DFT results

| Compound | Space group | Theory | Remark | Magnetic moment per atom [μ_B/atom] | experiment |
|---|---|---|---|---|---|
| SrSnAs2 | P2/m | r²SCAN+rVV10 | - | 0.0 | - |
| Ga2SnO4Cl2 | C2/m | r²SCAN+rVV10 | - | 0.0 | - |
| SmRu2CP | Cmcm | r2SCAN meta-GGA | 4f moments left out | 0.0 | - |
| Heusler Ni2ZrSn | - | r2SCAN meta-GGA | - | 0.0 | - |
| Ag2MgBr4 | Fd-3m | DFT (PBEsol) | - | 0.0 | - |
| Ni2GaAlSi | P3m1 | r2SCAN meta-GGA | - | 0.0 | - |
| Tl5TeI3 | P1 | r²SCAN+rVV10 | - | 0.0 | - |
| CaSbO2I | Cmmm | r2SCAN meta-GGA | - | 0.0 | - |
| PbBiSbO6 | P312 | r²SCAN+rVV10 | - | 0.0 | - |
| Li2AlON | R3m | r2SCAN meta-GGA | - | 0.0 | - |
| Cs2Cu(SH)S | C2/m | r²SCAN+rVV10 | - | 0.0 | - |
| BaBe2Se3 | Cmcm | r²SCAN+rVV10 | - | 0.0 | - |
| CaLaNi4 | F-43m | r2SCAN meta-GGA | - | 0.0 | - |
| ThPd2 | I4/mmm | r2SCAN meta-GGA | - | 0.0 | - |
| In(SeO4)(OH) | P-1 | r2SCAN meta-GGA | - | 0.0 | - |
| Tl7Se2Br3 | P21/m | r2SCAN meta-GGA | - | 0.0 | - |
| LiLa2CCl2 | P-3m1 | r2SCAN meta-GGA | - | 0.0 | - |
| mercury tungstate | C2/c | r²SCAN+D4 | - | 0.0 | - |
| MgAu8 | P-31m | r2SCAN meta-GGA | - | 0.0 | - |
| pyrite platinum diphosphide | - | r²SCAN+rVV10 | - | 0.0 | - |
| Heusler Co2HfSn | Fm-3m | r2SCAN meta-GGA | - | 0.5 | saturation moment per atom 0.5025 μB (polycrystal, SQUID magnetometry) |
| PaAl4 | I4/mmm | BEEF-vdW | the magnetic order is undecided | 0.2 | - |
| Nb2O4BrCl | P-1 | r²SCAN+rVV10 | - | 0.0 | - |
| LiSi2As3 | Cc | r2SCAN meta-GGA | - | 0.0 | - |
| YPd2P2 | I4/mmm | r²SCAN+rVV10 | - | 0.0 | - |
| Rh4Al3Ge | Im-3m | r2SCAN meta-GGA | the magnetic order is undecided | 0.1 | - |
| NpCu4Al8 | I4/mmm | r2SCAN meta-GGA | - | 0.0 | - |
| Gd5P7 | C2/m | r2SCAN meta-GGA | the magnetic order is undecided | 0.0 | - |
| USn3 | Pm-3m | r2SCAN meta-GGA | - | 0.0 | - |
| half-Heusler HfRhSb | F-43m | r²SCAN+D4 | - | 0.0 | - |
| Sc2MgZrAs4 | I4/mmm | r2SCAN meta-GGA | - | 0.0 | - |
| ZnRh3Te6 | P-31m | r2SCAN meta-GGA | - | 0.0 | - |